Crystal  Symmetry  Method  Theoretical density [g/cm^3]  Mean nearest-neighbour (NN) spacing [Å]  Lattice constant a [Å]  c lattice constant [Å]  Na-site bond length averaged over the 10 nearest neighbours [Å]  measured
NaInTe2  I4/mcm  GGA-PBEsol  5.425  2.986  8.219  7.124  3.499  a = 8.33, c = 7.27 Å